r2SCAN+rVV10 gives the (001) surface of CaBi2O4 (space group C2/m) (6.1 Å film) a calculated direct band gap of 2.931 eV. HSEsol gives potassium lithium oxide (KLiO) (space group #64) a calculated direct band gap of 3.931 eV. HSE06 gives the (010) surface plane of silver zinc gallium selenide (AgZnGaSe3) (space group #8) (4.0 Å slab) a calculated direct band gap of 2.871 eV. PBEsol gives the (10-10) surface plane of barium titanium vanadium oxide (BaTiV2O8) (space group #164) (14.3 Å slab) a calculated direct band gap of 2.212 eV. r²SCAN predicts that the (11-20) surface of TiMo2SiC4 (space group P3m1) (5.0 Å film) (remark: doubtful: the gap is so narrow that the bands may be crossed or inverted) has a calculated direct band gap of 0.097 eV. HISS+SOC predicts that a two-dimensional crystal of TiGeTe4 (space group #36) (2 layers thick) has a calculated direct band gap of 0.939 eV. HISS predicts that the (010) surface plane of iridium phosphide (IrP2) (space group #14) (14.5 Å slab) has a calculated direct band gap of 0.899 eV. HISS+SOC gives a two-dimensional crystal of MgTeMoO6 (space group #18) (1 monolayer) a calculated direct band gap of 5.029 eV and a harmonic average of the effective mass of holes over crystal directions of 2.568 m0. As measured, bulk Bi2Se2Te (alloy, R-3m) has a band gap of 0.25 eV (ARPES at 10-80 K). HSE12s predicts that the (100) surface plane of Bi2Se2Te (space group #71) (8.5 Å slab) has a calculated direct band gap of 1.625 eV. In the lab, bulk Bi2Se3 (tetradymite type, R-3m) shows a band gap of 0.28 eV. r²SCAN predicts that the (0001) surface of Bi2Se3 (space group R-3c) (9.7 Å film) has a calculated direct band gap of 1.178 eV. HSE06 gives the Fr-Bi compound Fr3Bi (space group #225) (remark: doubtful: the gap is so narrow that the bands may be crossed or inverted) a calculated direct band gap of 0.462 eV. HSE06+D3 predicts that ScPoBr (space group #59) has a calculated direct band gap of 1.043 eV. TASK gives magnesium hafnium titanium nitride (Mg3Hf2TiN6) (space group #12) a calculated direct band gap of 1.670 eV. HISS gives the (100) surface plane of Rb-Mg-Bi compound RbMgBi (space group #129) (12.4 Å slab) a calculated direct band gap of 1.041 eV. HSE06 gives the (11-20) surface plane of BaSiF6 (space group #166) (14.4 Å slab) a calculated direct band gap of 9.252 eV. HSE06+D3 gives scandium tantalum sulfide (ScTaS4) (space group #10) a calculated direct band gap of 0.849 eV. LDA predicts that the (001) surface plane of wolframite-type GaTaO4 (space group #13) (9.9 Å slab) has a calculated direct band gap of 2.755 eV. HSE12 predicts that the (010) surface plane of TlHfS2F (space group #11) (3.6 Å slab) has a calculated direct band gap of 3.324 eV. r2SCAN+rVV10 gives a two-dimensional crystal of cobalt chloride (CoCl3) (space group #162) (3 layers thick) a calculated direct band gap of 1.690 eV. In the lab, SnO2 (P42/mnm) shows a band gap of 3.7 eV (n-type). HSE06@PBE gives the (001) surface plane of tin oxide (SnO2) (space group #227) (11.2 Å slab) a calculated direct band gap of 2.650 eV. As measured, bulk SrZn2P2 (P-3m1) has a smallest direct gap of 1.89 eV (powder, diffuse reflectance). TM predicts that the (100) surface of SrZn2P2 (space group I4/mmm) (11.7 Å film) has a calculated direct band gap of 0.264 eV. GW (G0W0 from PBEsol) gives the (11-20) surface plane of RbSbTe2 (space group #160) (6.7 Å slab) a calculated direct band gap of 1.988 eV. HISS predicts that the (010) surface plane of Ba2N2At (space group #15) (8.8 Å slab) has a calculated direct band gap of 1.179 eV. HSE12s predicts that the (010) surface plane of In3GaNAs3 (space group #8) (6.0 Å slab) has a calculated direct band gap of 1.302 eV.